Calculated properties

Task: estimate the DFT-PBEsol result for HfZrLiAg in P4mm (remark: without LO-TO splitting).
Answer: highest optical phonon frequency at Γ 360 cm⁻¹

Task: estimate the DFT-PBEsol result for Rb₂H₂SSe in Pm (remark: without LO-TO splitting).
Answer: highest optical phonon frequency at Γ 2559 cm⁻¹

Q: What does HSE06+D3 give for BF₂ in P2₁/c (P = 1 GPa) (remark: without LO-TO splitting)?
A: The highest optical phonon frequency at Γ is 1432 cm⁻¹.

Q: What does PET-OMat-S (machine-learned potential) give for Mo₂CuAl in P4/mmm (remark: without LO-TO splitting)?
A: The highest optical phonon frequency at Γ is 337 cm⁻¹.

Q: What does PET-OMat-S (machine-learned potential) give for Rb₂Na₂ZrS₃Se in P1 (remark: without LO-TO splitting)?
A: The highest optical phonon frequency at Γ is 368 cm⁻¹.

Q: What does DFT (r2SCAN) give for PbGe₃ in P-4m2 (remark: without LO-TO splitting)?
A: The highest optical phonon frequency at Γ is 242 cm⁻¹.

Q: What does DFT-PBEsol give for Hf₃Cu₂ in I4/mmm (P = 4 GPa) (remark: without LO-TO splitting)?
A: The highest optical phonon frequency at Γ is 197 cm⁻¹.

Task: estimate the SCC-DFTB (tight binding) result for hexagonal diamond Si in P63/mmc (+3% shear strain between [1-100] and [0001]) (remark: without LO-TO splitting).
Answer: highest optical phonon frequency at Γ 509 cm⁻¹
Measurements on unstrained Si (4-layer polytype, P63/mmc) find a highest zone-centre phonon of 516 cm⁻¹ (powder, Raman at room temperature).

Q: What does BEEF-vdW give for PdIn₂ in Fm-3m (remark: without LO-TO splitting)?
A: The highest optical phonon frequency at Γ is 131 cm⁻¹.

Q: What does DFT (r2SCAN) give for NaAg₃SnSe₄ in P-43m (remark: without LO-TO splitting)?
A: The highest optical phonon frequency at Γ is 224 cm⁻¹.

Task: estimate the DFT-PBEsol result for Cd4HgTe5 in R3m (at 8 GPa) (remark: without LO-TO splitting).
Answer: highest optical phonon frequency at Γ 190 cm⁻¹

Task: estimate the PET-OMat-S (machine-learned potential) result for ordered Zr₀.₅Ti₀.₅NbN in Pm (remark: without LO-TO splitting).
Answer: highest optical phonon frequency at Γ 572 cm⁻¹

Q: What does DFT-PBEsol give for ordered Mg₂PdSn₀.₅Ge₀.₅ in P-6m2 (remark: without LO-TO splitting)?
A: The highest optical phonon frequency at Γ is 303 cm⁻¹.

Task: estimate the PET-OMat-S (machine-learned potential) result for BaInAlGe₂ in P3m1 (remark: without LO-TO splitting).
Answer: highest optical phonon frequency at Γ 217 cm⁻¹

Q: What does DFT-PBEsol give for Zr2AgCd in P4/mmm (on the lattice of Zr2AgZn) (remark: without LO-TO splitting)?
A: The highest optical phonon frequency at Γ is 204 cm⁻¹.

Task: estimate the DFT-PBEsol result for TiZn₂Sb in I-4m2 (remark: without LO-TO splitting).
Answer: highest optical phonon frequency at Γ 226 cm⁻¹